Simulation summary

* Pd10CdGaAs2 (Pmmm, #47): DFT-r2SCAN (remark: doubtful: the average over energy may be far from the value at the Fermi level itself, and can even change the other way) average DOS within approximately ±0.4 eV of the Fermi level 0.296 states/eV per atom
* La2Ag2SiSn (P3m1), neutral N interstitial, 24-atom cell, from the pure elements: PET-OMat-S (machine-learned potential) E_f -1.19 eV
* Na2AcYS4 (P2/m), neutral Ac vacancy, 32-atom cell: DFT-r2SCAN total spin moment ms of the cell 3 Bohr magnetons, largest atomic spin magnetic moment 0.425 Bohr magnetons
* C (P6/mmm, #191), 2D form, 2 monolayers: DFT-PBEsol (remark: doubtful) workfunction 4.32 eV; vs expt.: C (graphene, P63/mmc): work function 4.6 eV (monolayer)
* BaPdIn (P-62m), (10-10) surface, 20.1 Å film: DFT-HSE06 (remark: doubtful: it includes the strain energy of another functional's geometry) surface energy 0.53 J m⁻²
* La5P4Sb (C2/m, #12): DFT-r2SCAN volume per atom 29.4 Å³ per atom
* fluorite-type PtIn2, (311) slab, 5.8 Å thick film: DFT-HSE06 theoretical E_gap 0.00 eV
* Ta2NbMoSe8 (P-6m2, #187), substitutional In on the Nb site, 1/4 substitution: DFT-r2SCAN (remark: doubtful: it includes the strain energy of another functional's geometry) substitution energy 3.24 eV